DFT results

PBE+D3 run on magnesium germanium nitride (MgGeN2) (P3m1), uniaxially strained by +0.8% along [0001] finished: computed VBM–CBM gap = 0.17 eV; vs measured: MgGeN2 (Pna21): band gap 4.28 eV (film, optical transmittance)
PBE0@PBE run on Tl3GeF7 (P4/mbm) finished: computed VBM–CBM gap = 5.48 eV